First-principles data

According to r²SCAN, a neutral native hydrogen interstitial (H_i) in Rb2NaAlH6 [No. 225] (40-atom supercell, referenced to the pure elements) has a formation energy of 1.96 eV. At the LAK level, ordered K0.25Li1.75O [No. 215] (remark: doubtful: it includes the strain energy of another functional's geometry) shows an enthalpy of mixing ΔH_mix from the Fm-3m end members Li2O and K2O of 240.0 meV/atom. According to GGA-PBEsol, a (001) slab of lanthanum orthovanadate (LaVO4) [No. 88] (t_film = 14.8 Å) has a valence band maximum below the vacuum level of 6.83 eV. According to SCAN+rVV10, a neutral S vacancy in Cd2OS [Cmc21] (32-atom cell, from the pure elements) (remark: doubtful: it includes the strain energy of another functional's geometry) has a formation energy of 2.22 eV. According to HSE, a neutral indium antisite on the gallium site (InGa) in famatinite-type In0.75Ga0.25As (32 atoms per supercell) has a calculated max. energy gap near E_F of 0.589 eV and a calculated electronic gap between occupied and empty levels of 0.589 eV. In experiments on undoped In0.75Ga0.25As (alloy, F-43m), the band gap is 0.57 eV (12 K, band-to-band photoluminescence peak). According to mBEEF, ordered Y2Si1.5Ge1.5 [No. 8] (remark: doubtful: it includes the strain energy of another functional's geometry) has an enthalpy of mixing ΔH_mix from the Immm end members Y2Ge3 and Y2Si3 of -3.525 meV/atom. According to SevenNet-0 (machine-learned potential), NbPd12Al3 [No. 123] has a c44 of 49.77 GPa and an isotropic Poisson ratio (VRH) of 0.391. At the optB86b-vdW level, Sc3AsS2 [No. 164] shows a near-Fermi-level density of states (DOS, window half-width ≈ 0.2 eV) of 0.468 states/eV per atom. At the GGA-PBEsol level, niobium substituting for palladium (NbPd) in Pd2In3 [No. 164] (8.33% Nb-doped) shows a near-Fermi-level density of states (DOS, window half-width ≈ 0.4 eV) of 0.385 states/eV per atom. At the GGA-PBEsol level, Pd8InAl2 (100) [No. 12] (t_film = 6.4 Å) shows a surface energy σ of 1.89 J m⁻². At the r²SCAN level, yttrium substituting for titanium (YTi) in tetragonal strontium titanium trioxide (1 in every 8 substituted) shows a ΔE_sub of 3.05 eV. At the HSE level, Ca2Hf3O8 (110) [No. 12] (t_film = 5.5 Å) shows a calculated E_gap of 4.86 eV. At the HSE level, the (110) surface of AuAg8 [I4/mmm] (12.2 Å film) (remark: doubtful: it includes the strain energy of another functional's geometry) shows a surface energy σ of 0.88 J m⁻². At the GGA-PBEsol level, NbV3Cu8 [C2/m] (remark: doubtful: it relaxed to a cell whose proportions differ from the given one's by over 8%) shows an atomic volume of 12.3 A^3/atom. According to vdW-DF-cx, BaTaSe3 [No. 194] has a near-Fermi-level density of states (DOS, window half-width ≈ 0.2 eV) of 0.379 states/eV per atom. At the GGA-PBEsol level, K2CdSnS4 (001) [No. 121] (t_film = 10.1 Å) shows an electron affinity χ of 5.47 eV. At the LDA level, the (100) surface of ThCo2P2 [P4/nmm] (8.0 Å film) shows a net spin moment of 0.00 μ_B/atom. According to r²SCAN, a neutral vacancy on the palladium sublattice (VPd) (10-fold site) in Pd7InBi2Te2 [No. 139] (24 atoms per supercell) has an average outward relaxation of the first-neighbor shell around the defect of -0.085 Å and a maximum host-atom displacement of 0.375 Å. According to r²SCAN, MoRu2Si [No. 123] has a formation energy from the elements of -0.38 eV atom⁻¹. According to r²SCAN, TaNbWMo [No. 35] has a near-Fermi-level density of states (DOS, window half-width ≈ 0.4 eV) of 0.675 states/eV per atom. At the HISS level, AgCu6In [No. 187] shows a near-Fermi-level density of states (DOS, window half-width ≈ 0.4 eV) of 0.188 states/eV per atom. At the optB88-vdW level, HfAlC2 (110) [No. 123] (t_film = 9.0 Å) (remark: doubtful: it includes the strain energy of another functional's geometry) shows a surface energy σ of 1.56 J m⁻². According to SCAN, InGa3As3Sb [No. 6] has a calculated electronic gap between occupied and empty levels of 0.000 eV. According to r²SCAN, the (010) surface of Nb2Te3 [C2/m] (5.5 Å film) has an electron affinity χ of 4.58 eV. According to r²SCAN, mercury substituting for cadmium (HgCd) (next to 2 Se and 2 Te) in MgCd2SeTe2 [No. 44] (1 in every 10 substituted) has a ΔE_sub of 0.89 eV. At the r2SCAN+SOC level, Ba5Ga5Si [No. 187] shows a near-Fermi-level density of states (DOS, window half-width ≈ 0.4 eV) of 0.384 states/eV per atom. At the LDA level, magnesium substituting for cobalt (MgCo) in Co2AlSi2 [No. 164] (1 in every 12 substituted) (remark: doubtful: it includes the strain energy of another functional's geometry) shows a ΔE_sub of 3.30 eV. At the SG4 level, lead substituting for gallium (PbGa) in Mg2GaSbN4 [No. 31] (1 in every 4 substituted) shows a ΔE_sub of 3.42 eV. According to GGA-PBEsol, YCoRuGe2 (100) [No. 119] (t_film = 4.0 Å) has an E_vac − E_F of 4.42 eV. According to GGA-PBEsol, Ni substituting for Ir (8-fold site) in Hf4Ir3Cu [I4/mmm] (1 in 12) has a near-Fermi-level density of states (DOS, window half-width ≈ 0.4 eV) of 0.659 states/eV per atom. According to HLE16, the (11-20) surface of CsMgTlCl6 [P312] (13.3 Å film) has a calculated direct band gap of 1.787 eV. According to optPBE-vdW, a neutral vacancy on the niobium sublattice (VNb) in TiNbZnSn [No. 47] (32 atoms per supercell) has a near-Fermi-level density of states (DOS, window half-width ≈ 0.4 eV) of 0.582 states/eV per atom.